First-principles data

- CsZn4BiAs2 in P4/mmm: r²SCAN+rVV10 bulk modulus K 36 GPa
- Mn3(BO3)2 in Cc: r²SCAN+U crystal density 3.83 g cm⁻³, ΔE vs. competing phases 21 meV/atom [measured: Mn3(BO3)2 (jimboite, Pnnm): density = 3.98 g/cm³ (measured specific gravity)]
- IrSBr in Pmmn: DFT-HSE06 computed band gap 1.12 eV
- lithium tungsten oxide in P2$_1$/c: DFT-HSE06 computed minimum vertical gap between the valence and conduction bands 6.89 eV, crystal density 4.49 g cm⁻³, ΔE vs. competing phases 20 meV/atom
- Li$_3$TlO$_2$ in P$\bar{3}$m1: r²SCANh computed minimum vertical gap between the valence and conduction bands 2.46 eV, crystal density 6.05 g cm⁻³, ΔE vs. competing phases 17 meV/atom
- MoPt$_3$ in Pm$\bar{3}$m: DFT-PBE crystal density 18.05 g cm⁻³, ΔE vs. competing phases 174 meV/atom, cohesive energy per atom 5.87 eV per atom, N(E$_F$) 0.83 per eV per atom
- Mg2RuH6 in Fm-3m: DFT-HSE06 computed minimum vertical gap between the valence and conduction bands 4.53 eV
- lanthanum fluoride selenide in P6$_3$/mmc: DFT-HSE06 computed minimum vertical gap between the valence and conduction bands 2.60 eV [measured: band gap = 2.81 eV (powder, diffuse reflectance)]
- LaBeSi in I4$_1$md: DFT-r2SCAN bulk modulus K 83 GPa
- BeAl$_2$S$_4$ in Fd$\bar{3}$m: DFT-PBE volume 16.7 Å^3/atom
- Lu$_4$Ir$_7$Ge$_6$ in Im$\bar{3}$m: DFT-PBE formation enthalpy -0.84 eV per atom
- Rb$_2$NiMnCl$_6$ in P4/mmm: r²SCAN+U+rVV10, quasi-harmonic to first order directionally averaged coefficient of linear thermal expansion α$_L$ at 300 K from r2SCAN+U 22.9 ppm/K, mean Grüneisen coefficient at 300 K using Hubbard-corrected r2SCAN 1.72
- MgFe$_2$SnS$_6$ in P$\bar{3}$m1: DFT-r2SCAN site magnetic moment (max.) 3.45 Bohr magnetons, saturation magnetization 0.00 T, FM stabilisation energy against the most favourable competing order -350 meV per magnetic atom
- palladium diarsenide in Pa$\bar{3}$: DFT-PBE crystal density 7.60 g cm⁻³, ΔE vs. competing phases -76 meV/atom, cohesive energy per atom 3.54 eV per atom, N(E$_F$) 0.21 per eV per atom [measured: density = 7.9 g/cm³]
- ScMnP in Pnma: DFT-r2SCAN crystal density 4.73 g cm⁻³, cohesive energy per atom 4.65 eV per atom, N(E$_F$) 0.255 per eV per atom
- Li6NBr3 in Fm-3m: DFT-r2SCAN volume 18.0 Å^3/atom [measured: volume = 17.59 Å³/atom (diffraction)]
- tetragonal barium cyanamide: r²SCAN+rVV10 bulk modulus K 67 GPa [measured: bulk modulus = 69 GPa (tetragonal, powder, 300 K, high-pressure synchrotron X-ray diffraction in diamond anvil cell)]
- FeNiB in P4/mbm: DFT-r2SCAN crystal density 7.83 g cm⁻³, ΔE vs. competing phases 70 meV/atom, cohesive energy per atom 5.37 eV per atom, N(E$_F$) 0.68 per eV per atom
- KOsO4 in I41/a: DFT-HSE06 computed band gap 1.63 eV
- CuPd$_2$Cl$_6$ in P2$_1$/c: r²SCAN+rVV10 formation enthalpy -0.72 eV per atom
- potassium hexaiodorhenate(IV) in Fm$\bar{3}$m: r²SCAN+rVV10 site magnetic moment (max.) 2.10 Bohr magnetons, saturation magnetization 0.00 T, FM stabilisation energy against the most favourable competing order -25.1 meV per magnetic atom
- silicon disulfide in P4$_1$2$_1$2: DFT-HSE06 computed minimum vertical gap between the valence and conduction bands 3.87 eV
- GaAlN2 in Pna21: DFT-PBE volume 11.2 Å^3/atom
- Cs$_3$Mg$_2$ZnBi$_3$ in Pmmn: r²SCAN+rVV10 net magnetic moment μ 0.00 μ_B/atom
- Sc$_2$FeSi$_2$ in P4/mbm: DFT-r2SCAN computed band gap 0.00 eV
- VTcI$_6$ in P2$_1$/m: r²SCAN+rVV10 degree of spin polarisation of a current flowing in the best direction 0.0 %, maximum altermagnetic spin splitting 0.00 eV, average altermagnetic (AM) splitting of opposite-spin bands 0.000 eV
- NaAs$_4$O$_6$Cl in P6/mmm: r²SCAN+rVV10 volume 16.9 Å^3/atom
- YPtSn in P$\bar{6}$2m: DFT-r2SCAN formation enthalpy -1.18 eV per atom
- KPd$_2$SiTe$_4$ in I$\bar{4}$2m: DFT-r2SCAN volume 28.5 Å^3/atom
- AlCr(BO$_3$)$_2$ in R$\bar{3}$, double counting: following, kelvin: 600: PBEsol+DMFT at 600 K spectral weight on magnetic ions normalised to the total at the poorer edge of the DMFT energy gap, assigned 0 if there is no gap or a broad band sets it 79 %, mean persistent Cr moment (DMFT) 3.0 Bohr magnetons
- cesium hexachlorozirconate in P$\bar{3}$m1: r²SCAN+rVV10 crystal density 3.52 g cm⁻³, cohesive energy per atom 4.11 eV per atom [measured: Cs2ZrCl6 (cubic, Fm-3m): density = 3.33 g/cm³]
- MgFeRu4Sb2 in I41/amd: r²SCAN+rVV10 volume 14.8 Å^3/atom